DFT results

MACE-MPA-0 (machine-learned potential) gives Sr₂In₆Si (No. 164) a mean atomic volume of 27.7 Å³ per atom.

rVV10 gives W2Ti2S3Te5 (P3m1) a mean atomic volume of 24.0 Å³ per atom.

SCAN predicts that ThSnSe₃ (No. 11) has a calculated band-gap energy of 1.14 eV.

Experimentally, NbSi2 (P6222) has a volume of 14.60 Å³/atom (diffraction). PET-OMat-S (machine-learned potential) gives C40 NbSi2 (P6222) a mean atomic volume of 14.8 Å³ per atom.